DFT results

HgGeSe [#11], (100)-oriented surface, film 11.8 angstroms in thickness
functional: r2SCAN
remark: doubtful: this method may have relaxed the cell to another structure than the given one
ionization potential: 4.5 eV

Sr₃Al₂Ge₂ [#71]
functional: r2SCAN
computed VBM–CBM gap: 0.0 eV

CaMo₆Te₆ [#174], V_Te⁰ (site 1 of 2), supercell size: 26 atoms, reference: pure elements
functional: MS1
remark: doubtful: it includes the strain energy of another functional's geometry
formation energy: 2.4 eV

Hf₂CoNi₆, (001) film, roughly 12 angstroms thick, using the ordered phase's crystallographic axes, outermost nickel atoms replaced by ruthenium
functional: HSE06
density of electronic states g(E) within roughly 0.2 eV on either side of the Fermi level: 0.598 states/eV per atom

RbAuTe [#194], (11-20)-oriented surface, film 9.4 angstroms in thickness
functional: PBEsol
ionization potential: 4.3 eV

Mg₈YZn₄ [#139], Li_Mg (14-fold site), 1-in-32 replacement
functional: r2SCAN
density of electronic states g(E) within roughly 0.4 eV on either side of the Fermi level: 0.325 states/eV per atom

V2PdCu [P4/mmm], neutral V vacancy, 32-atom cell
functional: r2SCAN
average outward breathing displacement of the defect's nearest neighbours: -0.020 Å
largest displacement magnitude among host-lattice atoms: 0.080 Å

CaGeO₃ (calcium metagermanate) [#15], (001)-oriented surface, film 10.7 angstroms in thickness
functional: HSE06
electron affinity χ: 2.2 eV

L21 ScPd₂Ga, (110)-oriented surface, film 15.6 angstroms in thickness
functional: HSE06
computed VBM–CBM gap: 0.0 eV

LiSrP [#194], (11-20)-oriented surface, film 8.7 angstroms in thickness
functional: rVV10
electron affinity χ: 2.7 eV

BaSr₂Ca₃ [#123]
functional: HSE06
remark: doubtful: it includes the strain energy of another functional's geometry
formation energy per atom: 0.0 eV atom⁻¹

MgRh₂PtB [#123], Rh_Mg⁰, supercell size: 30 atoms, reference: pure elements
functional: SOGGA11
remark: doubtful: it includes the strain energy of another functional's geometry
formation energy: 3.2 eV

Tl2PtCl6 [Fm-3m]
functional: HSE06
computed widest DOS gap near the Fermi level E_F: 3.032 eV
computed energy separation between the highest filled and lowest empty states: 3.032 eV

Mn₂FePt₂Ni₇ [#65], Fe_Pt⁰, supercell of 24 atoms
functional: PBEsol
density of electronic states g(E) within roughly 0.4 eV on either side of the Fermi level: 0.947 states/eV per atom
spin polarisation of the electronic states near the Fermi level: -5.51 %
total spin magnetic moment of the cell: 30.79 Bohr magnetons
highest spin moment of any atom: 3.335 Bohr magnetons

BeLa₃AlS₇ [#173], Ge_Al, 1-in-4 replacement
functional: r2SCAN
substitutional energy: 3.1 eV

P (phosphorus) [#38]
functional: HSE12
computed widest DOS gap near the Fermi level E_F: 1.753 eV
computed energy separation between the highest filled and lowest empty states: 1.753 eV
experiment: P (black phosphorus (orthorhombic), Cmce): band gap 0.33 eV (4.4 K, scanning tunneling spectroscopy)